Benchmark for Heusler MnNi2Ge (Fm-3m)

Lattice constant a. Calculations give 5.715 Å with DFT (PBEsol) and 5.807 Å with DFT (PBE). Experiment gives 5.822 Å (L2_1 Heusler, cubic, 300 K, x-ray diffraction).